Simulation summary

Within r2SCAN meta-GGA, Ti2RhB2 (space group Cmmm) is found to have a volume of 11 Å³ per atom.

Within vdW-DF-cx, Bi$_{2}$ClF$_{5}$ (space group No. 8) is found to have a volume of 16 Å³ per atom.

Within r2SCAN meta-GGA, Ca$_{2}$AgTcO$_{6}$ (space group No. 14) is found to have a volume of 13 Å³ per atom.

SrPd9SbP4 (space group P63mc) was studied in r2SCAN meta-GGA, where its volume equals 18 Å³ per atom.

Within r2SCAN+rVV10, Hf2NbIn (space group P4/mmm) is found to have a volume of 21 Å³ per atom.

Within HSE06+D3, Hf$_{2}$SeS$_{5}$ (space group No. 6) is found to have a volume of 20 Å³ per atom.

Within r2SCAN meta-GGA, Na$_{2}$BiCuCl$_{6}$ (space group No. 146) is found to have a volume of 26 Å³ per atom.

Within HSE06 hybrid DFT, SrSnGeO$_{5}$ (space group No. 15) is found to have a volume of 14 Å³ per atom.

MgPdAl (space group No. 62) was studied in r2SCAN meta-GGA, where its volume equals 17 Å³ per atom.

Zr$_{3}$Al$_{2}$C$_{4}$ (space group No. 166) was studied in r2SCAN+rVV10, where its volume equals 12 Å³ per atom.

Within r2SCAN+D4, BiSbI$_{4}$Cl$_{2}$ (space group No. 8) is found to have a volume of 40 Å³ per atom.

In the lab, Cs4Zr3Se14 (C2/c) shows a volume of 31.93 Å³/atom (153 K, diffraction). Cs4Zr3Se14 (space group C2/c) was studied in r2SCAN+rVV10, where its volume equals 32 Å³ per atom.

Within DFT (PBEsol), YSn$_{2}$ (space group No. 141) is found to have a volume of 25 Å³ per atom.

Within r2SCAN meta-GGA, PdBiSb (space group No. 198) is found to have a volume of 25 Å³ per atom.

CaC (space group No. 63) was studied in r2SCAN meta-GGA, where its volume equals 16 Å³ per atom.

Within r2SCAN meta-GGA, Hf$_{2}$Mo$_{3}$Zn (space group No. 123) is found to have a volume of 17 Å³ per atom.

When RbBF4 (Pnma) is measured, the volume is 15.61 Å³/atom (diffraction). RbBF$_{4}$ (space group No. 44) was studied in r2SCAN meta-GGA, where its volume equals 16 Å³ per atom.

As measured, H4BN (Pbcm) has a volume of 8.30 Å³/atom (180 K, diffraction). Within r2SCAN+rVV10, H4BN (space group Amm2) is found to have a volume of 8 Å³ per atom.

Cs2Hg5Cd (space group Cmcm) was studied in r2SCAN+rVV10, where its volume equals 39 Å³ per atom.

Cs$_{2}$LaIO$_{6}$ (space group No. 225) was studied in HSE06 hybrid DFT, where its volume equals 16 Å³ per atom.

Measurements on CsCuO2 (Cmcm) find a volume of 21.59 Å³/atom (diffraction). Within HSE06 hybrid DFT, CsCuO$_{2}$ (space group No. 63) is found to have a volume of 22 Å³ per atom.

Within HSE06 hybrid DFT, KBeP (space group No. 129) is found to have a volume of 20 Å³ per atom.

In experiments on HfGeO4 (I41/a), the volume is 10.34 Å³/atom (diffraction). Within r2SCAN meta-GGA, HfGeO4 (space group I41/a) is found to have a volume of 10 Å³ per atom.

Ru$_{2}$BH (space group No. 194) was studied in DFT (PBEsol), where its volume equals 9 Å³ per atom.

Experiment gives IrO2 (P42/mnm) a volume of 10.68 Å³/atom (diffraction). Within r2SCAN meta-GGA, anatase-type IrO$_{2}$ is found to have a volume of 12 Å³ per atom.

In experiments on K4Au7Ge2 (R-3m), the volume is 25.47 Å³/atom (diffraction). Within r2SCAN meta-GGA, K$_{4}$Au$_{7}$Ge$_{2}$ (space group No. 166) is found to have a volume of 26 Å³ per atom.

Experiment gives SbSI (Pnma) a volume of 29.49 Å³/atom (diffraction). Within r2SCAN+rVV10, SbSI (space group No. 216) is found to have a volume of 35 Å³ per atom.

When RbCuO (I4/m) is measured, the volume is 22.12 Å³/atom (diffraction). Within r2SCAN+rVV10, RbCuO (space group Cmcm) is found to have a volume of 23 Å³ per atom.

tetragonal SrWO$_{4}$ was studied in r2SCAN meta-GGA, where its volume equals 15 Å³ per atom.

PbZnTe2 (space group P3m1) was studied in r2SCAN+rVV10, where its volume equals 32 Å³ per atom.

Li$_{3}$BiSe$_{3}$ (space group No. 161) was studied in r2SCAN+rVV10, where its volume equals 22 Å³ per atom.

LiTmCu$_{2}$O$_{4}$ (space group No. 2) was studied in r2SCAN meta-GGA, where its volume equals 11 Å³ per atom.